crystal; space group; case; theory; remark; result; experiment
ordered Ta1.5Nb0.5Ru; Amm2; -; MACE-MPA-0 (machine-learned potential); -; "polycrystalline shear wave velocity 2.303 km/s; elastic Debye temperature θ_D 302.9 K"; -
GaSeH; P1; -; HISS; -; calculated E_g (direct) 2.804 eV; -
Pt2AuCu; P4mm; -; DFT-r2SCAN; -; "300 K lattice-scattering resistivity in the basal plane 6.903 μΩ-cm; phonon-limited electrical resistivity ρ_c at room temperature 8.618 μΩ-cm; electron-phonon mass enhancement parameter λ 0.248; mean free path of electrons at room temperature 14.09 nm"; -
NaBaBi; P4/nmm; -; PET-OMat-S (machine-learned potential); -; "lowest zone-centre optic mode frequency (negative when imaginary) 42.38 cm^-1; κ_l,avg (300 K) 1.782 W/(m K); basal-plane (⊥ c) lattice thermal conductivity at room temperature 1.977 W/(m K); lattice thermal conductivity in the c direction at room temperature 1.393 W/(m K); isotopically pure lattice thermal conductivity κ_pure at room temperature, averaged over x, y and z 1.785 W/(m K)"; -
HfZr3Ga4Sb4; I4mm; -; DFT-PBEsol; -; formation energy from the elements -0.5 eV per atom; -
TiReSSe3; P3m1; -; DFT (LDA); -; "electronic density of states near the Fermi level (within about 0.2 eV) 0.865 states/eV per atom; maximum site-projected spin moment 0.000 μB"; -
VAu; P4/nmm; with the lattice vectors of TiAu; DFT-r2SCAN; "doubtful; without LO-TO splitting"; ω_max(Γ) 241 cm^-1; -
Zr2CN; I4_1/amd; with the lattice vectors of Ti2CN; DFT-PBEsol; -; "300 K lattice-scattering resistivity in the basal plane 5.507 μΩ-cm; phonon-limited electrical resistivity ρ_c at room temperature 8.323 μΩ-cm; electron-phonon mass enhancement parameter λ 0.344; mean free path of electrons at room temperature 17.73 nm"; -
Ga6PAs4Sb; Pmm2; -; r²SCAN+D3(BJ); doubtful: it includes the strain energy of another functional's geometry; formation energy from the elements -0.4 eV per atom; -
NaGaSe2; R-3m; -; PET-OMAD-S (machine-learned potential); -; B_0 46 GPa; -
CsKCdS2; P3m1; -; LDA (VWN); -; electron band mass 0.19 m0; -
Ga2B4N3P3; C222; -; WC; -; calculated E_g 0.4 eV; -
MoNiAu2; P4mm; -; DFT-PBEsol; -; B_0 210 GPa; -
Nb2Co5Ni; Cmmm; -; DFT-r2SCAN; -; "electronic density of states near the Fermi level (within about 0.4 eV) 0.899 states/eV per atom; spin polarization around the Fermi energy -61.42 %; maximum zone-centre phonon frequency ω_max of the modelled cell 260.7 cm^-1; maximum site-projected spin moment 1.401 μB; ΔH_mix relative to NbCo3 (I4/mmm) and NbNi3 (I4/mmm) 25.20 meV/atom"; -
AgIn3Sb2Te2; P-4m2; +3% biaxial strain parallel to (001), zero out-of-plane strain; DFT-PBEsol; -; lowest zone-centre optic mode frequency (negative when imaginary) 32.74 cm^-1; -
Ca4SnGeP4; Cm; -; HSEsol; -; volume 23 Å³/atom; -
LaCoAgSi2; F222; -; DFT-HSE06; -; volume 18 Å³/atom; -
W2Mo2Se7S; P1; -; rVV10; -; formation energy from the elements -0.6 eV per atom; -
Fe6BSi2; P-62m; -; DFT-PBEsol; -; magnetic moment per atom 1.3 Bohr magnetons per atom; -
ThOsH6; R-3m; biaxially strained by +3% in the (10-10) plane; DFT-PBEsol; -; low-frequency dielectric constant 53; -
Ca2PF; Pmmn; -; PBEsol+D3; -; lowest zone-centre optic mode frequency (negative when imaginary) 92.93 cm^-1; -
SnO2; P2_1; -; DFT-r2SCAN; without LO-TO splitting; ω_max(Γ) 933 cm^-1; SnO2 (P42/mnm): highest zone-centre phonon 781 cm⁻¹ (Raman)
MnPd2PtO6; Cmmm; biaxially strained by +1.5% in the (001) plane; WC; -; "electronic density of states near the Fermi level (within about 0.2 eV) 0.392 states/eV per atom; spin polarization around the Fermi energy -32.87 %; maximum site-projected spin moment 3.993 μB"; -
Cu2ZnSnS4; I-42m; +2.25% uniaxial strain along [100]; DFT-PBEsol; -; "strain-induced change in total energy 1.560 meV/atom; uniaxial stress (tension positive) 1.183 GPa"; -
MgO; P3m1; -; DFT-HSE06; -; calculated E_g (direct) 5.221 eV; MgO (Fm-3m): band gap 7.6 eV
Cu2As; P4/nmm; -; DFT-r2SCAN; -; "electronic density of states near the Fermi level (within about 0.2 eV) 0.321 states/eV per atom; Drude plasma energy ħω_p averaged over directions 6.262 eV; ω_p (basal plane) 6.692 eV; c-axis Drude plasma frequency 5.299 eV; orientationally averaged ρλ figure of merit 10.51 10⁻¹⁶ Ω m²; basal-plane ρλ 9.498 10⁻¹⁶ Ω m²"; -
SrZrN2; R-3m; biaxially strained by +2.4% in the (0001) plane; vdW-DF2; -; volume 16 Å³/atom; -
Rb4SnP2; R-3m; -; DFT-HSE06; -; volume 42 Å³/atom; -
AlB5P5As; Pm; +1% strain applied along the [010] axis; DFT (LDA); doubtful: the gap is so narrow that the bands may be crossed or inverted; calculated E_g (direct) 0.132 eV; -
Cs4GaI5; I4; -; DFT-PBEsol; -; volume 51 Å³/atom; -
CuIn4Sb; C2/m; -; DFT-r2SCAN; doubtful: it includes the strain energy of another functional's geometry; formation energy from the elements 0.1 eV per atom; -
ZrCrAu8; P4/m; -; DFT (LDA); -; "electronic density of states near the Fermi level (within about 0.2 eV) 0.416 states/eV per atom; maximum site-projected spin moment 3.380 μB"; -